Computed values

| compound | symmetry | functional | volume per atom [A^3/atom] | observed |
|---|---|---|---|---|
| OsZn8Ge7As12P4 | P1 | r2SCAN | 21.7 | - |
| orthorhombic ZnGeN2 | Pna21 | r2SCANh | 11.3 | volume = 11.40 Å³/atom (diffraction) |
| Dy$_{2}$Ta$_{3}$Ge$_{4}$ | Pnma | r2SCAN | 18.6 | - |
| LaGa$_{2}$ | P6/mmm | PBEsol | 23.1 | volume = 23.71 Å³/atom (diffraction) |
| LaIr$_{5}$ | P6/mmm | PBEsol | 17.5 | volume = 17.68 Å³/atom (diffraction) |
| TaCuAl2 | P4/mmm | r2SCAN | 14.7 | - |
| wurtzite AlN | P63mc | r2SCANh | 10.3 | volume = 10.43 Å³/atom (diffraction) |
| Cd$_{4}$Te$_{2}$SeS | I$\bar{4}$2m | HSE06+D3 | 29.6 | - |